Calculated properties

* zinc monoxide, (0001)-plane biaxial strain: +1%: GW (G0W0@PBE) calculated smallest direct gap 1.857 eV [expt.: unstrained ZnO (P63mc): band gap = 3.4 eV]
* aluminium antimonide, +1.5% uniaxial deformation along [111]: PBEsol calculated smallest direct gap 1.327 eV [expt.: unstrained AlSb (F-43m): smallest direct gap = 2.22 eV]
* HInO$_{2}$ [Pmn2$_{1}$, no. 31]: WC calculated smallest direct gap 1.821 eV [expt.: optical gap = 3.7 eV (at an unstated temperature, by diffuse reflectance, on a powder)]
* GaAl$_{2}$P$_{2}$As [I$\bar{4}$m2, no. 119]: HSE06@PBE calculated smallest direct gap 2.454 eV
* rock-salt CaS [Fm-3m]: PBEsol calculated smallest direct gap 3.003 eV [expt.: smallest direct gap = 5.3 eV]
* zinc-blende beryllium telluride, -0.5% uniaxial deformation along [111]: HSE06 calculated smallest direct gap 4.423 eV [expt.: unstrained BeTe (F-43m): smallest direct gap = 4.2 eV]
* Zn$_{2}$SSe [P$\bar{4}$m2, no. 115]: PBE0@PBE calculated smallest direct gap 3.511 eV
* CuScS$_{2}$ [P3m1, no. 156]: LAK calculated smallest direct gap 1.889 eV [expt.: smallest direct gap = 2.3 eV (optical absorption)]
* RbLaS2 [R-3m], on the lattice of KLaS2: HSE06 calculated smallest direct gap 3.483 eV
* dipotassium peroxide [P6$_{3}$/mmc, no. 194]: PBE0@PBE calculated smallest direct gap 5.107 eV
* indium monophosphide, (111)-plane biaxial strain: -1.5%: GW (G0W0@PBEsol) calculated smallest direct gap 1.219 eV [expt.: unstrained InP (F-43m): band gap = 1.35 eV (300 K)]
* VInBa$_{2}$O$_{6}$ [Fm$\bar{3}$m, no. 225], at the lattice parameters of Ba$_{2}$InTaO$_{6}$: r2SCAN calculated smallest direct gap 1.887 eV
* burnt lime: PBE0@PBE calculated smallest direct gap 6.773 eV [expt.: smallest direct gap = 6.88 eV (NaCl structure, 2 K, at X)]
* TiSi2C3 [I-4m2], +1% biaxial strain in the (001) plane, other dimensions held: PBEsol calculated smallest direct gap 0.776 eV
* CdMgS$_{2}$ [P$\bar{4}$m2, no. 115], (001)-plane biaxial strain: +2%: GW (G0W0@PBE) calculated smallest direct gap 3.318 eV
* half-Heusler HfPtGe [F-43m], +2% biaxial strain in the (110) plane: PBEsol calculated smallest direct gap 0.857 eV
* TiSiC$_{2}$ [P3m1, no. 156], uniaxially strained by +2.25% along [11$\bar{2}$0], zero transverse strain: PBEsol calculated smallest direct gap 1.064 eV
* lonsdaleite elemental silicon, (10$\bar{1}$0)-plane biaxial strain: +1.5%: r2SCAN calculated smallest direct gap 1.305 eV [expt.: unstrained Si (diamond, Fd-3m): smallest direct gap = 3.35 eV (0 K, at zone centre)]
* cubic potassium metatantalate, (001)-plane biaxial strain: -1%: GW (G0W0@PBE) calculated smallest direct gap 4.139 eV [expt.: unstrained KTaO3 (Pm-3m): smallest direct gap = 4.15 eV (295 K, spectroscopic ellipsometry)]
* HgF2 [Fm-3m]: LDA calculated smallest direct gap 0.636 eV
* cubic sodium tetraselenoantimonate [I$\bar{4}$3m, no. 217], (001)-plane biaxial strain: +0.5%: HSE06@PBE calculated smallest direct gap 1.996 eV
* zinc-blende boron monophosphide, at p = 10 GPa: GW (G0W0@PBE) calculated smallest direct gap 4.359 eV [expt.: BP (F-43m): smallest direct gap = 4.25 eV (film, photo- and electroreflectance)]
* B2 caesium chloride, at p = 1.5 GPa: GW (G0W0@PBE) calculated smallest direct gap 7.731 eV [expt.: CsCl (CsCl type, Pm-3m) at ambient pressure: band gap = 8.3 eV (mostly low-temperature values)]
* indium mononitride, at p = 20 GPa: LDA (remark: doubtful: the gap is so narrow that the bands may be crossed or inverted) calculated smallest direct gap 0.119 eV [expt.: InN (P63mc) at ambient pressure: band gap = 0.7 eV (approximate)]